Computed values

* wurtzite aluminum antimonide, -3% biaxial strain in the (0001) plane: HSE06@PBE calculated smallest direct gap 2.058 eV; vs lab value: unstrained AlSb (phase not stated): smallest direct gap 2.3 eV (0 K, at zone centre)
* tantalum niobium germanide TaNbGe (space group No. 156): DFT-PBE formation energy 0.04 eV/atom
* HSnPO3, sheet, +1.5% uniaxial strain in its plane, at right angles to a shortest lattice vector: DFT-r2SCAN electron affinity 1.79 eV
* zinc gallium aluminum oxide Zn6GaAl3O12 (space group No. 8), +2% uniaxial strain along [001], other dimensions held: DFT-PBE mean electron effective mass 0.24 m_e
* scandium indium aluminum nitride ScInAlN3 (space group No. 156), -0.75% uniaxial strain along [11-20]: DFT-r2SCAN mean transverse strain 0.189 %
* Zn2Ga2C3 (space group R3m), on the lattice of Zn2Sn2C3: DFT-PBEsol mean distance to the nearest neighbour 2.109 Å, mean distance from the Ga site to its 4 nearest neighbours 2.186 Å
* GaYSb2 (space group P3m1): PET-MAD-S 1.6+D3(BJ) (machine-learned potential) (remark: without LO-TO splitting) highest zone-center phonon frequency 194 cm-1
* ordered Ge0.25Si0.75O2 (space group No. 149): HSE06@PBE calculated band gap 6.52 eV
* B2 TiRu (space group Pm-3m): DFT-PBE bulk modulus 215 GPa
* Tl2SeBr6 (space group No. 225): DFT-PBEsol volume 29.7 Å³/atom
* Co2NiAg (space group P3m1): DFT-PBEsol net magnetic moment 0.96 μB/atom
* PZT 50/50 (space group No. 99): SCAN calculated smallest direct gap 3.223 eV
* Co5Rh (space group Pmm2): DFT-PBE density of states within about 0.4 eV of the Fermi level 1.076 states/eV per atom, spin polarisation near the Fermi level -41.37 %, shear modulus (Hill average) 101.9 GPa, Young's modulus (Hill average) 263.2 GPa, largest spin moment on one atom 1.859 μB
* indium gallium aluminum oxide In2GaAlO6 (space group No. 146), +2.4% biaxial strain in the (0001) plane: DFT-PBEsol calculated band gap 1.60 eV
* HfSSe (space group No. 156): PBE+D3(BJ) lattice constant a 3.660 Å, lattice constant c 5.913 Å, density 7.009 g/cm³, mean distance to the nearest neighbour 2.583 Å, shortest distance from S to its first shell of neighbours 2.540 Å, longest distance from S to its first shell of neighbours 2.540 Å
* strontium oxide (space group No. 129): DFT (LDA) volume 15.4 Å³/atom; vs lab value: SrO (Fm-3m): volume 17.18 Å³/atom (diffraction)
* ordered Ga0.75In0.25N (space group No. 166), at 20 GPa: DFT-PBEsol lattice constant a 2.982 Å, lattice constant c 29.38 Å, density 8.367 g/cm³, mean distance to the nearest neighbour 2.092 Å
* cobalt iridium nickel arsenide Co2IrNiAs2 (space group No. 189): DFT (LDA) (remark: doubtful) density of states within about 0.4 eV of the Fermi level 0.921 states/eV per atom, spin polarisation near the Fermi level -40.50 %
* potassium indium hafnium selenide KInHf2Se6 (space group No. 38), at 4 GPa: DFT-PBEsol (remark: doubtful: the cell's symmetry or starting geometry may have kept it from a lower structure) density of states within about 0.2 eV of the Fermi level 0.249 states/eV per atom
* lithium bismuth oxide Li7BiO6 (space group No. 146): DFT-HSE06 calculated smallest direct gap 3.748 eV
* V3As2Se3 (space group P-62m): PET-OMat-S (machine-learned potential) (remark: not the ground state) bulk modulus 68 GPa
* ordered CdS0.125Te0.875 (space group No. 47): DFT-PBEsol density 7.215 g/cm³, mean distance to the nearest neighbour 2.903 Å, lattice constant a 4.154 Å, lattice constant b 8.471 Å, lattice constant c 11.93 Å, mean distance from the Cd site to its 6 nearest neighbours 2.973 Å
* CoCu5 intermetallic (space group No. 164): MACE-MPA-0 (machine-learned potential) volume 11.8 Å³/atom
* AlB2-type NbB2 (space group P6/mmm), at 5 GPa: rSCAN volume 9.1 Å³/atom
* elpasolite CLLC, at 3 GPa: PBEsol+D3(BJ) (remark: without LO-TO splitting) highest zone-center phonon frequency 379 cm-1
* 2H-WSe2 (space group P63/mmc), -1% biaxial strain in the (0001) plane: DFT-PBEsol mean electron effective mass 0.41 m_e
* PbCu2S2 (space group I4/mmm): DFT-PBEsol formation energy -0.29 eV/atom
* lithium thioindate (space group No. 156): DFT-PBE (remark: without LO-TO splitting) highest zone-center phonon frequency 392 cm-1; vs lab value: LiInS2 (Pna21): highest zone-centre phonon 400 cm⁻¹ (at room temperature, by infrared reflectivity, on a single crystal)
* scandium aluminum indium nitride Sc2AlIn3N6 (space group No. 1), +1.5% biaxial strain in the (010) plane, other dimensions held: DFT-PBE mean distance to the nearest neighbour 2.055 Å, shortest distance from In to its first shell of neighbours 2.160 Å, longest distance from In to its first shell of neighbours 2.247 Å
* titanium dioxide (space group No. 60), on the lattice of SnO2: r2SCANh calculated band gap 3.34 eV; vs lab value: TiO2 (Pbcn): band gap 3.18 eV (powder, nanostructure, valence-loss EELS and UV-VIS diffuse reflectance)
* ordered SnS0.5Se1.5 (space group No. 164), +1.5% biaxial strain in the (0001) plane: PBE+D3(BJ) (remark: doubtful) hole mass (harmonic mean over directions) 0.613 m_e
* AlBN2 (space group No. 187): GW (G0W0 from PBE) calculated band gap 3.69 eV